Ca2AuN (Cmcm): theory against experiment

### Volume
| source | value | notes |
|---|---|---|
| GGA-PBE | 20.11 Å³/atom | calculated |
| r²SCAN+D4 | 19.45 Å³/atom | calculated |
| PET-OMAD-S (machine-learned potential) | 19.09 Å³/atom | calculated |
| PET-OMat-S (machine-learned potential) | 20.19 Å³/atom | calculated |
| r²SCAN+rVV10 | 19.36 Å³/atom | calculated |
| SG4 | 19.24 Å³/atom | calculated |
| PBEsol+D3 | 18.83 Å³/atom | calculated |
| r²SCAN | 19.66 Å³/atom | calculated |
| WC | 19.11 Å³/atom | calculated |
| GGA-PBEsol | 19.17 Å³/atom | calculated |
| PET-MAD-S 1.6 (machine-learned potential) | 19.76 Å³/atom | calculated |
| expt. | 19.89 Å³/atom | diffraction |